GeSiC2 (space group P-6m2), sheared by +2.25% between the [11-20] and [0001] axes; HSE06@PBE; calculated electronic band gap: 2.09 eV
α-zirconium; EAM (force field); volume per atom: 23.4 Å3/atom; vs observed: volume 23.28 Å³/atom (diffraction)